We ran MACE-MPA-0 (machine-learned potential) on tetragonal Cr2IrAu5 [I4/mmm] and found that its average volume per atom is 16.8 A^3/atom.

When orthorhombic CsCuClBr [Cmcm] is calculated with PBEsol, the average volume per atom is 29.0 A^3/atom.

When tetragonal TiW2 [I4/mmm] is calculated with EAM (force field), the average volume per atom is 16.4 A^3/atom.

We ran PBE0 on rhombohedral In4Ga3P3As4 [R3m] (-3% uniaxial deformation along [0001]) and found that its average volume per atom is 24.4 A^3/atom.

When tetragonal Ta3S2 [I4/mmm] is calculated with BEEF-vdW, the average volume per atom is 18.2 A^3/atom. When Ta3S2 (Aem2) is measured, the volume is 18.05 Å³/atom (diffraction).

When SrSiN2 [I-42d] is calculated with r2SCAN, the average volume per atom is 13.1 A^3/atom. In the lab, SrSiN2 (P21/c) shows a volume of 13.71 Å³/atom (150 K, diffraction).

We ran TPSS on hexagonal YNiAs [P63/mmc] and found that its average volume per atom is 18.0 A^3/atom.

We ran Stillinger-Weber (force field) on wurtzite cadmium sulfide [P63mc] (+1% uniaxial deformation along [0001]) and found that its average volume per atom is 25.0 A^3/atom. Experimentally, unstrained CdS (P63mc) has a volume of 25.12 Å³/atom (diffraction).

We ran HSE06 on NaCa2AlS4 [I-42m] (remark: doubtful: it relaxed to a cell whose proportions differ from the given one's by over 8%) and found that its average volume per atom is 26.7 A^3/atom.

We ran r2SCAN on orthorhombic InGa2P2Sb [Imm2] (-2.25% uniaxial deformation along [010]) and found that its average volume per atom is 24.4 A^3/atom.

When orthorhombic B4P3Sb [Amm2] (+1.5% uniaxial deformation along [001]) is calculated with PET-MAD-S 1.6 (machine-learned potential), the average volume per atom is 13.2 A^3/atom.

When BaSr3Co2Pd2N2 [Fmmm] (-0.5% biaxial strain in the (010) plane) is calculated with r2SCAN+SOC, the average volume per atom is 20.7 A^3/atom.

We ran PBEsol on monoclinic TlSbF4 [C2] (+2% equibiaxial strain in (001)) and found that its average volume per atom is 19.9 A^3/atom. Experiment gives unstrained TlSbF4 (P21/c) a volume of 18.04 Å³/atom (diffraction).

When orthorhombic Cd2HgSeTe2 [Imm2] is calculated with Stillinger-Weber (force field), the average volume per atom is 31.8 A^3/atom.

We ran PET-OMAD-S (machine-learned potential) on tetragonal WPdSi2 [P4/mmm] and found that its average volume per atom is 13.8 A^3/atom.

When MgCuInTe3 [Cm] is calculated with HISS, the average volume per atom is 31.3 A^3/atom.